Simulation summary

PBEsol run on Mo6NiS8 (#148), under an applied pressure of 4 GPa finished: theoretical bandgap = 0.00 eV
r2SCAN run on PbHfO3 (#99), in the PbTiO3 lattice (remark: doubtful) finished: theoretical bandgap = 2.54 eV; vs lab value: unstrained PbHfO3 (perovskite, Pbam): band gap = 3.4 eV (optical measurement)